{"formula": "zircon-type LuVO4", "sg": "I41/amd", "case": "(110) surface, 9.9 Å film", "expt.": "bulk LuVO4 (I41/amd): band gap 3.79 eV (normal-incidence reflectance maximum)", "xc": "HSE06", "computed bandgap energy [eV]": 4.2}
{"formula": "CdI2-type HfSe2", "case": "2D sheet, 3-layer-thick film", "expt.": "bulk HfSe2 (P-3m1): band gap 1.1 eV", "xc": "HSE06@PBE", "computed bandgap energy [eV]": 1.2}
{"formula": "Bi2O2Se (101)", "sg": "I4/mmm", "case": "slab thickness = 3.7 Å", "xc": "PBE", "computed bandgap energy [eV]": 1.7}
{"formula": "Sr3As4", "sg": "Fdd2", "xc": "HSE06@PBE", "computed bandgap energy [eV]": 1.1}
{"formula": "BiSbTe3", "sg": "C2/m", "case": "2D sheet, thickness 1 layer", "xc": "r²SCAN+D3(BJ)", "computed bandgap energy [eV]": 1.0}
{"formula": "B3Al2As5 (100)", "sg": "C2", "case": "slab thickness = 8.2 Å", "xc": "PBE", "computed bandgap energy [eV]": 0.8}
{"formula": "Co2ZrSi2", "sg": "I4/mmm", "case": "(100) surface, 3.7 Å film", "xc": "WC", "computed bandgap energy [eV]": 0.0}
{"formula": "Al2GaInN4", "sg": "I-4", "xc": "PBE0@PBE", "computed bandgap energy [eV]": 3.9}
{"formula": "PdPt", "case": "(101)-oriented slab, parent-cubic {111} orientation, thickness of about 14 Å, with replacement of the outermost platinum by ruthenium", "xc": "PBEsol", "computed bandgap energy [eV]": 0.0}
{"formula": "CaPbTi2O6", "sg": "Pmm2", "xc": "HSE06", "computed bandgap energy [eV]": 3.9}
{"formula": "Cs2PtBr6", "case": "(110) film, about 8 Å thick, with H for the outermost Br", "xc": "r²SCAN+rVV10", "computed bandgap energy [eV]": 2.8}
{"formula": "CuAu4 (10-11)", "sg": "R-3m", "case": "slab thickness = 10.1 Å", "xc": "PBEsol", "computed bandgap energy [eV]": 0.0}
{"formula": "SnGe2SeTe2 (11-20)", "sg": "P3m1", "case": "slab thickness = 6.3 Å", "xc": "HSE06@PBE", "computed bandgap energy [eV]": 1.0}
{"formula": "Mg2H2O3", "sg": "P-3m1", "case": "sheet, 3 layers", "xc": "PBE0@PBE", "computed bandgap energy [eV]": 5.0}
{"formula": "InSc5N6", "sg": "P2/m", "xc": "LDA", "computed bandgap energy [eV]": 0.4}
{"formula": "ScTaB2", "sg": "Pmn21", "case": "(100) surface, 6.3 Å film", "xc": "PBEsol", "computed bandgap energy [eV]": 0.0}
{"formula": "MoRb4Se4", "sg": "P-43m", "xc": "HSE06@PBE", "remark": "doubtful: the k-points may have missed a band edge, or a crossing of bands", "computed bandgap energy [eV]": 1.4}
{"formula": "SnF2 (001)", "sg": "P4_12_12", "case": "slab thickness = 19.3 Å", "xc": "PBE0@PBE", "computed bandgap energy [eV]": 5.0}
{"formula": "alpha-quartz GeO2 (0001)", "case": "slab thickness = 7.7 Å", "expt.": "bulk GeO2 (hexagonal, quartz type, P3121): band gap 6.6 eV", "xc": "HSE06@PBE", "computed bandgap energy [eV]": 4.3}
{"formula": "Bi3Fe4V4Sb", "sg": "P-43m", "xc": "PBEsol", "computed bandgap energy [eV]": 0.3}
{"formula": "Al5SbPAs3", "sg": "Cm", "xc": "PBEsol", "computed bandgap energy [eV]": 0.9}
{"formula": "ZnS", "case": "(10-10)-oriented slab, approx. thickness 13 Å, Se instead of the outermost S", "xc": "r2SCAN", "computed bandgap energy [eV]": 2.2}
{"formula": "As2Se2S", "case": "2D sheet", "xc": "PBE", "computed bandgap energy [eV]": 1.9}
{"formula": "W3MoSTe7", "sg": "Pm", "case": "sheet, 2 layers", "xc": "PBE+rVV10L", "computed bandgap energy [eV]": 0.0}
{"formula": "HgTe", "case": "(110)-oriented slab, approx. thickness 7 Å, Se instead of the outermost Te", "xc": "r2SCAN", "computed bandgap energy [eV]": 0.7}
{"formula": "V3WNb2C3", "sg": "R3", "xc": "PBEsol", "computed bandgap energy [eV]": 0.0}
{"formula": "Ga3PAs2 (10-10)", "sg": "P6_3mc", "case": "slab thickness = 3.4 Å", "xc": "PBE+D3", "computed bandgap energy [eV]": 1.9}
{"formula": "Al", "sg": "Fm-3m", "case": "(110) surface, 11.4 Å film", "expt.": "bulk Al (Fm-3m): band gap 0 eV (a metal, no gap)", "xc": "PBE", "computed bandgap energy [eV]": 0.0}
{"formula": "HfSSe", "sg": "P3m1", "xc": "HSE06", "computed bandgap energy [eV]": 1.2}
{"formula": "Al2CO (11-20)", "sg": "P-6m2", "case": "slab thickness = 6.9 Å", "xc": "HSE06@PBE", "computed bandgap energy [eV]": 3.3}
{"formula": "PdBa2O3", "case": "(100)-oriented slab, approx. thickness 10 Å, Pb instead of the outermost Ba", "xc": "r2SCAN", "computed bandgap energy [eV]": 0.0}
{"formula": "ordered Hf0.5Ti0.5O2 (100)", "sg": "C2/m", "case": "slab thickness = 15.0 Å", "expt.": "Hf0.5Ti0.5O2 (orthorhombic, Pbcn): optical gap 3.42 eV (film, annealed, indirect allowed transition, XPS Hf:Ti 0.38:0.62, optical absorption)", "xc": "PW91", "computed bandgap energy [eV]": 1.9}